Computed values

At the hybrid DFT (HSE06) level, strontiofluorite (SrF2) shows a theoretical bandgap of 8.82 eV.

According to B3LYP, SrCaF4 (R-3m) (+1.5% biaxial strain in the (0001) plane) has a theoretical bandgap of 9.27 eV.

At the DFT (r2SCAN) level, ordered Cd0.5Zn0.5Te (P-4m2) (-1.5% uniaxial strain along [100]) shows a theoretical bandgap of 1.33 eV.

Experiment gives unstrained BaTiO3 (Pm-3m) a band gap of 3.41 eV (thermal gap from high-temperature equilibrium conductivity (above 600 C), conductivity minimum vs PO2). At the PBEsol0 level, BaTiO3 (Pm-3m) (on the lattice of SrTiO3) shows a theoretical bandgap of 3.95 eV.

Measurements on unstrained TaTe2 (C2/m) find a band gap of 0 eV (metallic, no gap). According to DFT (LDA), 1T'-TaTe2 (C2/m) (+1% uniaxial strain along [100]) has a theoretical bandgap of 0.00 eV.

When Cu2Te (phase not stated) is measured, the optical gap is 1.08 eV. According to DFT (r2SCAN), cubic Cu2Te has a theoretical bandgap of 0.21 eV.

Experimentally, AgInO2 (R-3m) has a band gap of 2.05 eV (3-layer polytype, powder, diffuse reflectance). According to mBJ, 3R-AgInO2 has a theoretical bandgap of 1.21 eV.

At the DFT (PBEsol) level, FeCr2S4 (Fd-3m) shows a theoretical bandgap of 0.00 eV.

According to optB88-vdW, AlB7N6P2 (Pm) has a theoretical bandgap of 0.00 eV.

At the HSE06@PBE level, In5Al3N8 (C2/m) (C2/m order with 58% unlike pairs) (remark: doubtful: the cells may differ in a second way, such as a distortion that only some of them made, so their differences needn't come from the stated change) shows a theoretical bandgap of 1.60 eV.

According to DFT (LDA), MnHg2Te3 (Cm) (+4.5% shear strain between [010] and [001]) (remark: doubtful: the gap is so narrow that the bands may be crossed or inverted) has a theoretical bandgap of 0.10 eV.

According to PW91, HfVSiGe (Pmm2) (at 10 GPa) has a theoretical bandgap of 0.00 eV.

At the HSE03 level, ordered InSe0.25S0.75 (Pm) (remark: doubtful: the k-points may have missed a band edge, or a crossing of bands) shows a theoretical bandgap of 1.37 eV.

As measured, LiZnPS4 (I-4) has a band gap of 3.38 eV (powder, optical gap). According to DFT (LDA), LiZnPS4 (I-4) has a theoretical bandgap of 2.50 eV.

At the PW91 level, Sn2Te2SeS (Pm) shows a theoretical bandgap of 0.00 eV.

At the DFT (r2SCAN) level, ordered Mg0.2Zn0.8S (R3m) (+3% biaxial strain in the (0001) plane) shows a theoretical bandgap of 2.53 eV.

According to hybrid DFT (HSE06), In4PAs2Sb (Amm2) (remark: doubtful: the step to a band edge, which was taken from another method's bands, may not hold here) has a theoretical bandgap of 0.00 eV.

At the revTPSS level, NbWVSi6 (Fmm2) shows a theoretical bandgap of 0.00 eV.

At the DFT (PBEsol) level, Al5PAs4 (R3m) (-0.5% biaxial strain in the (0001) plane) shows a theoretical bandgap of 1.23 eV.

According to PBE0, ScCuOSe (Pmm2) (on the lattice of ScCuOTe) has a theoretical bandgap of 1.65 eV.

At the DFT (PBEsol) level, Ba4Bi3 (I-43d) (-0.75% biaxial strain in the (111) plane) shows a theoretical bandgap of 0.00 eV.

At the GW (G0W0@PBE) level, AlB2N3 (P3m1) shows a theoretical bandgap of 5.06 eV.

According to DFT (LDA), GeSi7 (Amm2) (+0.5% biaxial strain in the (100) plane) has a theoretical bandgap of 0.41 eV.

According to DFT (PBEsol), ordered Hf0.5Ti0.5N (P4/mmm) (-1.6% uniaxial strain along [110]) has a theoretical bandgap of 0.00 eV.